Computed values

double perovskite Ca2NiWO6 was studied in Boltzmann equation in r²SCAN+U, where its off-diagonal share of the phonon thermal conductivity at 300 K in an r2SCAN+U BTE calculation equals 9.39 % and its mean phonon Γ/ω at 300 K (r2SCAN+U BTE) equals 2.10 %. scandium monotelluride (P63/mmc) was studied in r²SCAN+rVV10, from the Fermi surface, where its average plasma frequency ωp equals 2.33 eV. a Fe2Co3(107) slab (I4/mmm) was studied in r²SCAN, where its surface energy γ equals 2.81 J m⁻². As measured, Y2C (R-3m) has a volume of 22.71 Å³/atom (diffraction). Within optB86b-vdW, diyttrium carbide electride (R-3m) is found to have an atomic volume of 22.5 Å³/atom. CdAsP (I212121) was studied in at 0 K, r²SCAN, where its maximum rij^S equals 0.56 pm/V, its clamped n³r/ε in the optimal direction (ε parallel to the applied field) equals 1.19 pm/V and its largest n³r at constant strain equals 20.3 pm/V. Within r²SCAN, a CuAu-ordered Ga2AsP(112) slab (P-4m2) is found to have an ionisation energy of 5.32 eV. hexagonal YGaO3 (P63cm) was studied in AMSET (on r²SCAN's bands), where its photodiode electron mobility μn equals 146.8 cm²/(V s) and its hole mobility in the photodiode equals 8.3 cm²/(V s). The (11-20) surface of Ba2CrNbO6 (P63/mmc) was studied in r²SCAN+U, where its ionisation energy equals 5.07 eV. Ti3SnO (Cmcm) was studied in r²SCAN, from the optical spectrum, where its free-carrier plasma frequency ωp equals 3.25 eV. Within r²SCAN, from the Fermi surface, ScIr2Si2 (I4/mmm) is found to have an average plasma frequency ωp of 4.48 eV. In the lab, MgGeO3 (phase not stated) shows a refractive index of 1.755 (at 589 nm, middle principal value). ilmenite-type MgGeO3 (R-3) was studied in r²SCANh, of the electrons alone, at long wavelengths, where its linear birefringence equals 0.077 and its refractive index equals 1.810. MgGeP2 (I-42d) was studied in DD-RSH-CAM with spin-orbit coupling, where its theoretical excess of the smallest direct bandgap over the fundamental bandgap at the DD-RSH-CAM level equals 0.00 eV.